DFT (r2SCAN) gives IrNb₅ in Cmmm, no. 65 a volume of 17.2 A^3/atom. DFT (r2SCAN) gives the SnIn₃O₆(0001) surface in R3̄, no. 148 a specific surface energy of 0.45 J/m2. r2SCAN, from the optical spectrum gives MgHf4N5 in I4/m a free-carrier plasma frequency ω_p of 6.25 eV. r2SCAN's bands fitted to HSE06's (with spin-orbit coupling) predicts that Ag2TeS3 in Cc has a band gap used in the calculation (HSE06 with spin-orbit coupling) of 1.93 eV. DFT (r2SCAN) gives MgZnS2 in P-4m2 an electronic dielectric constant of 4.54. Measurements on Lu2CdS4 (Fd-3m) find a band gap of 2.5 eV (powder, 300 K, optical). G0W0@r2SCAN predicts that Lu2CdS4 in Fd-3m has an onset energy of fast electron-initiated impact ionization (G0W0) of 8.19 eV, a computed G₀W₀ QP energy gap taken as input to the ionization rates of 2.68 eV, an onset energy of fast impact ionization for holes (G0W0) of 11.7 eV and a hot-electron lifetime 15 eV above the conduction band edge (G0W0) of 0.75 fs. Boltzmann equation in r2SCAN gives CuMgInTe3 in Cm a proportion of κ_L due to wave-like phonon tunnelling at 300 K (Boltzmann equation, r2SCAN) of 0.66 %, a κ_L,max/κ_L,min at 300 K (r2SCAN, BTE) of 1.38, a r2SCAN BTE phonon thermal conductivity κ_ph in the direction of poorest heat conduction at 300 K of 5.34 W/(m·K), an average frequency-normalised phonon linewidth at 300 K (Boltzmann transport, r2SCAN) of 1.48 % and a directionally averaged lattice contribution to the thermal conductivity at 300 K (DFT, r2SCAN) of 6.2 W/(m·K). HSE06, without spin-orbit coupling predicts that cubic aluminium fluoride has a computed photodiode band gap of 10.17 eV. DFT (r2SCAN) predicts that PtLa in Cmcm, no. 63 has a ρ(300 K) of 18.2 μΩ·cm. When RhGe (Pnma) is measured, the density is 9.7 g/cm³ (experimental, not X-ray). DFT (r2SCAN) gives MnP-type rhodium germanide a ρ_calc of 9.65 g/cm^3, an energy relative to the most stable decomposition products of -58 meV per atom, an E_coh per atom of 5.22 eV atom⁻¹ and an electronic density of states at the Fermi level N(E_F) of 0.46 per eV per atom. DFT (r2SCAN) predicts that LaNi2Al3 in P6/mmm has a magnetic moment per atom of 0.00 μB/atom. r2SCAN with independent particles and r2SCANh's gap, at long wavelengths predicts that SnGa₂Te in I4̄2d, no. 122 (gap: own, wavelength: 589, thickness: 500) has a long-wavelength refractive index (IPA) of 3.756 and a static birefringence Δn (IPA) of 0.071. DFT (r2SCAN) predicts that MnNi3Ge2 in P63/mmc has a shear modulus of elasticity of 57 GPa and a Young modulus of 152 GPa. r2SCAN+rVV10 predicts that silicon telluride (Si₂Te₃) in P3̄1m, no. 162 has a mean free path above which phonons carry half of the heat at 300 K (Boltzmann transport, r²SCAN) of 48.4 nm and a four-phonon contribution to the total scattering rate of heat-carrying phonons at 300 K (BTE, r2SCAN) of 4.8 %. r2SCANh gives Bi2Si3O9 in P63/m a magnetic moment per atom of 0.00 μB/atom. In the lab, Ba3MgNb2O9 (P-3m1) shows a static permittivity of 32 (complex perovskite, ceramic, microwave frequency). r2SCANh predicts that 1:2 ordered perovskite barium magnesium niobate has a static dielectric constant of 37.4. DFT (r2SCAN) gives Sr(N3)2 in Fddd a computed Kane energy E_P of the lowest direct interband transition of 0.01 eV. hybrid DFT (HSE06) gives ZnGeAsP in Cc, no. 9 a computed minimum direct energy gap of 1.68 eV. anisotropic Eliashberg theory in r2SCAN gives Mg₆Ca₆Ba in Immm, no. 71 an anisotropic Eliashberg T_c (r2SCAN, with any spin-orbit correction) of 0.0 K. Boltzmann equation in PBEsol gives double perovskite barium manganese tungstate in Fm3̄m, no. 225 (temperature: 300) (remark: without scattering by spins) an isotropic average of κ_ph at T = 300 K from the Peierls-Boltzmann equation at the PBEsol level of 2.56 W/(m·K), a PBEsol Boltzmann-transport lattice thermal conductivity κ_l along the lowest-κ direction at 300 K of 2.56 W/(m·K) and a ratio of highest to lowest directional lattice thermal conductivity at 300 K from the Boltzmann transport equation with PBEsol of 1.00. HSE06, on the structure from r2SCAN+U+rVV10, of the electrons alone, at long wavelengths predicts that WY₃O₇ in Cmcm, no. 63 has a birefringence of 0.040 and a refractive index (RI) of 2.051. r2SCAN+U gives the wolframite-type manganese molybdate(110) surface a specific surface energy of 0.67 J/m2. r2SCAN+U, with HSE06's ε∞ predicts that Gd7Ti8O26 in P1 has a static dielectric constant of 42.9. r2SCAN+rVV10 gives zinc-blende ZnS in F4̄3m, no. 216 a κ_L along the highest-κ direction at 300 K (r2SCAN, BTE) of 38.64 W/(m·K) and a κ_L enhancement of the isotopically pure crystal over natural abundance at 300 K in r2SCAN with van der Waals interactions of 15.1 %. DFT (r2SCAN) predicts that Sc3Cu4Si4 in Immm has a volume of 14.9 A^3/atom. strained cells' levels (r2SCAN, without spin-orbit coupling) gives MgTeO₄ in P2/c, no. 13 a deformation potential constant for holes of 1.1 eV. DFT (r2SCAN) predicts that MoMg₃N₄ in Pmn2₁, no. 31 has a formation energy from the elements of -1.00 eV atom⁻¹. hybrid DFT (HSE06) gives TbSBr in P2₁/c, no. 14 (remark: 4f levels left out) a computed minimum direct energy gap of 3.60 eV. DFT (r2SCAN) gives Sc₆As₅Te in C2/m, no. 12 a shear modulus of elasticity of 60 GPa and a Young modulus of 146 GPa. DFT (r2SCAN) gives Ti₂CoSe₄ in C2/m, no. 12 a formation energy from the elements of -1.09 eV atom⁻¹. r2SCAN+U gives RuSrO₄ in I4₁/a, no. 88 a formation energy from the elements of -1.70 eV atom⁻¹. r2SCAN+rVV10, with independent particles gives Bi₂RhSr in Immm, no. 71 a k (film, λ = 193 nm) of 1.92, an index of refraction of the film at 193 nm of 1.30 and a film thickness required to reach an optical density of 3 at 193 nm of 58 nm.